DFT results

Task: estimate the DFT (LDA) result for FePt in P4/nmm.
Answer: density of states within about 0.2 eV of the Fermi energy 1.080 states/eV per atom, Fermi velocity averaged over the Fermi surface 3.223 10⁵ m/s, spin polarization near the Fermi level -10.51 % and highest spin moment of any atom 2.565 μ_B
Measurements on FePt (P4/mmm) find an ordered moment of 2.8 μB (for Fe).